Computed values

crystal, symmetry, case, theory, remark, result, experimental value
ordered SnS0.5Se1.5, Pm, -, PBE+D3(BJ), -, average volume per atom 24.7 Å³/atom, -
Pb2ZrTiO6, Amm2, -1% uniaxial strain along [100], DFT (PBEsol), -, unit cell dimension a 3.976 angstrom; b-axis lattice constant 8.007 angstrom; c 8.458 angstrom; mass density 8.012 g/cm3; mean nearest-neighbor separation 2.033 angstrom; minimum first-shell coordination distance d_min of Pb 2.446 angstrom, -
ScBP2, Amm2, at 8 GPa, DFT (PBEsol), -, average volume per atom 14.1 Å³/atom, -
CaZn5O6, P3m1, -, DFT (PBEsol), -, mass density 5.096 g/cm3; mean nearest-neighbor separation 1.982 angstrom; unit cell dimension a 3.303 angstrom; c 15.96 angstrom; mean Ca-site bond distance (CN = 4) 2.151 angstrom, -
CuCdC2O6, R-3, -, WC, -, average DOS within approximately ±0.2 eV of the Fermi level 0.470 states/eV per atom; degree of spin polarisation around E_F -99.21 %; maximum site-projected spin moment 0.568 μ_B, -
Pt5NiGe2Si2, Cm, "-3% biaxial strain in the (001) plane, other dimensions held", DFT-LDA, -, calculated energy gap 0.00 eV, -
Ga6P3As2Sb, P3m1, -, PET-OMAD-S (machine-learned potential), without LO-TO splitting, highest phonon wavenumber at q = 0 (without LO–TO splitting) 356 cm⁻¹, -
Hf7NbN8, C2/m, -, SevenNet-l3i5 (machine-learned potential), without LO-TO splitting, highest phonon wavenumber at q = 0 (without LO–TO splitting) 517 cm⁻¹, -
CsNa7Mn2O6, C2/m, -, PBE+U, -, ΔH_f -1.58 eV atom⁻¹, -
BaHgAsF, P4/nmm, -, DFT (PBEsol), -, G_H 18.22 GPa; aggregate Young's modulus Y (VRH) 48.78 GPa; elastic stiffness c11 101.3 GPa; elastic stiffness c12 31.75 GPa; elastic stiffness c13 36.51 GPa; elastic stiffness c33 56.56 GPa, -
LaMn2Ge2, I4/mmm, -, TPSS, -, net magnetic moment μ 0.84 Bohr magnetons per atom, "saturation moment per atom = 0.624 μB (single crystal, 10 K, SQUID magnetometry)"
CdZnSe2, P3m1, at 6 GPa, DFT (PBEsol), -, effective mass of electrons 0.09 mₑ, -
GaS, -, "sheet, +1.2% biaxial strain in its plane", DFT (PBE), without LO-TO splitting, highest phonon wavenumber at q = 0 (without LO–TO splitting) 349 cm⁻¹, -
BaCaTi2O6, P4/mmm, at 8 GPa, DFT (PBEsol), -, calculated lowest direct bandgap 2.123 eV, -
Cs2KCrF7, P4/mbm, -, r2SCAN meta-GGA, -, maximum site-projected spin moment 1.950 μ_B, -
InS, P6_3/mmc, started as P63/mmc, DFT (PBE), -, calculated energy gap 0.82 eV, "InS (β, orthorhombic, Pnnm): band gap = 2.07 eV (indirect)"
V7SnO12, P1, -, PBE+U, -, net magnetic moment μ 0.05 Bohr magnetons per atom, -
MgHgSeTe, Pmm2, on the lattice of CdHgSeTe, DFT (PBE), -, Debye temperature from elastic wave velocities 165.5 K, -
HfSe2, -, sheet, r2SCAN meta-GGA, -, electron affinity χ 4.91 eV, -
TaNiGa2, I4/mmm, -, DFT (PBE), doubtful: it includes the strain energy of another functional's geometry, ΔH_f 0.03 eV atom⁻¹, -
6H-SiC, P63mc, +1% uniaxial strain along [11-20], WC, -, average volume per atom 10.6 Å³/atom, "unstrained SiC (6-layer polytype, P63mc): volume = 10.36 Å³/atom (diffraction)"
MnFeBO4, Pnma, -, PBE+U, -, average volume per atom 10.5 Å³/atom, -
RbNa2MnO3, Pnma, -, PBE+U, -, average volume per atom 16.0 Å³/atom, -
Mn2AlAs, P2_1, -, DFT (PBEsol), -, average DOS within approximately ±0.2 eV of the Fermi level 0.609 states/eV per atom; degree of spin polarisation around E_F -22.38 %; maximum site-projected spin moment 2.175 μ_B, -